DFT results

compound & space group & system & method & remark & result & experiment \\
\hline
BaPtGa3 & I4mm & (100) surface, 6.7 Å film & r²SCAN+D3(BJ)+SOC & doubtful: it includes the strain energy of another functional's geometry & surface formation energy 1.06 J m⁻² & - \\
RuRh$_5$Pd$_2$ & I4/mmm & neutral point defect Pd$_\text{Rh}$ (next to 4 Pd, 6 Rh and 2 Ru), 32-atom supercell & r²SCAN & - & average displacement of first-nearest-neighbor atoms away from the defect site 0.019 Å; greatest distance moved by any host atom 0.027 Å & - \\
Mg$_2$TaPd$_9$ & P4/mmm & point defect Zn$_\text{Mg}$, sublattice concentration 1/8 & rev-vdW-DF2 & doubtful: it includes the strain energy of another functional's geometry & energy of substitution 0.48 eV & - \\
Pd$_{13}$Al$_9$ & P$\bar{3}$m1 & - & r²SCAN & - & lattice constant a 8.361 Å; unit cell dimension c 5.401 Å & - \\
Mg2CdO3 & Cc & (010) surface, 15.1 Å film & PBEsol & - & VBM depth below vacuum 5.57 eV & - \\
MgTi2Mo & - & (110) film, about 9 Å thick (on the ordered crystal's own axes) & PBEsol & - & lattice constant a 4.546 Å; b 6.677 Å; average nearest-neighbor distance ⟨d$_{NN}$⟩ 2.649 Å; thickness d from the bottommost to the topmost atom 6.995 Å & - \\
YZrMo$_4$ & F$\bar{4}$3m & point defect Nb$_\text{Zr}$, sublattice concentration 1/4 & HSE06 & - & N(E) within ~0.4 eV of E$_F$ 0.642 states/eV per atom & - \\
TaMoFe$_4$ & P$\bar{3}$m1 & (10$\bar{1}$0) surface, 12.1 Å thick & PET-OMat-S (machine-learned potential) & - & surface formation energy 2.76 J m⁻² & - \\
BiSF & Pnma & two-dimensional crystal, number of layers: 2 & LDA & - & theoretical VBM–CBM gap 1.87 eV & - \\
YNbSi & I4/mmm & (100) surface, 7.9 Å thick & BEEF-vdW & - & N(E) within ~0.2 eV of E$_F$ 1.201 states/eV per atom & - \\
Ta$_5$RhPt$_4$ & P4/mmm & - & r²SCAN & - & lattice constant a 2.812 Å; unit cell dimension c 20.28 Å & - \\
AgAlO$_2$ & Pna2$_1$ & point defect Br$_\text{O}$ (2-fold site), sublattice concentration 1/16 & HSE06 & - & theoretical largest gap near E$_F$ 1.959 eV; theoretical HOMO-LUMO energy gap ΔE$_{HL}$ 0.000 eV & undoped AgAlO2 (Pna21): band gap = 2.95 eV (powder) \\
Pu & Fddd & - & PBEsol+SOC & doubtful: it relaxed to a cell whose proportions differ from the given one's by over 8% & theoretical VBM–CBM gap 0.00 eV & band gap = 0 eV (γ, orthorhombic, metallic, no gap) \\
CdZn6Te7 & R3m & neutral Te vacancy (site 4 of 7), 42-atom cell, from the pure elements & PBEsol & - & formation energy E$_f$ 3.04 eV & - \\
theta-Al$_2$Cu & - & point defect Li$_\text{Al}$, with 3.12% lithium & r²SCAN & - & N(E) within ~0.4 eV of E$_F$ 0.311 states/eV per atom & - \\
TiAs & P213 & (001) surface, 5.0 Å film & r²SCAN & doubtful & work function Φ 4.50 eV & - \\
CrAu8 & I4/mmm & (100) surface, 8.6 Å film & PET-OMat-S (machine-learned potential) & - & surface formation energy 0.91 J m⁻² & - \\
TaMoS$_4$ & Pc & two-dimensional crystal, number of layers: 2 & HSE06+D3(BJ) & - & theoretical VBM–CBM gap 0.00 eV & - \\
Np$_2$Rh$_2$In & P4/mbm & (100) surface, 11.2 Å thick & PBEsol & - & work function Φ 3.34 eV & - \\
HgZnC$_4$N$_4$Se$_4$ & P1 & - & HSE06 & - & lattice constant a 11.35 Å; unit cell dimension c 5.367 Å & - \\
Ti$_3$Ru$_2$Rh & P4/mmm & - & r²SCAN & - & lattice constant a 3.087 Å; unit cell dimension c 9.167 Å; density 8.526 g/cm³; average nearest-neighbor distance ⟨d$_{NN}$⟩ 2.654 Å; average distance d$_{avg}$ from Rh to the 8 nearest atoms 2.679 Å & - \\
L12 TiPd$_3$ & - & (311) surface, 5.8 Å thick & PBEsol & - & surface formation energy 2.25 J m⁻² & - \\
B2 AlY & - & (110) surface, 12.6 Å thick & PBEsol & - & work function Φ 3.54 eV & - \\
Ta$_2$W$_2$VC$_5$ & I4/mmm & (110) surface, 8.7 Å thick & HSE06 & doubtful: it includes the strain energy of another functional's geometry & surface formation energy 1.35 J m⁻² & - \\
Ir$_5$Co & P$\bar{6}$2m & (10$\bar{1}$0) surface, 8.1 Å thick & r²SCAN & not the ground state; doubtful: it includes the strain energy of another functional's geometry & surface formation energy 3.03 J m⁻² & - \\
AuCuIn$_4$ & P4/mmm & - & r²SCAN & - & N(E) within ~0.4 eV of E$_F$ 0.337 states/eV per atom & - \\
InGaTe$_2$ & P3m1 & two-dimensional crystal, 1L & r²SCAN+D3(BJ) & - & energy of cleavage 0.24 J m⁻² & - \\
TaMo$_2$Si$_6$ & C2/m & (100) surface, 5.9 Å thick & vdW-DF3-opt1 & - & N(E) within ~0.2 eV of E$_F$ 0.412 states/eV per atom & - \\
Sr$_2$PoS & P4/mmm & - & r²SCAN & - & average volume per atom 34.3 Å³ per atom & - \\
PbBi$_2$Po$_4$ & R$\bar{3}$m & two-dimensional crystal, number of layers: 2 & r²SCAN+rVV10 & - & electron affinity (EA) 4.41 eV & - \\
ZrTiO$_4$ & P$\bar{4}$2$_1$m & (100) surface, 9.4 Å thick & MACE-MPA-0 (machine-learned potential) & - & surface formation energy 0.71 J m⁻² & - \\
TaAs & P6$_3$/mmc & (10$\bar{1}$0) surface, 14.4 Å thick & HSE06 & - & N(E) within ~0.2 eV of E$_F$ 0.485 states/eV per atom & - \\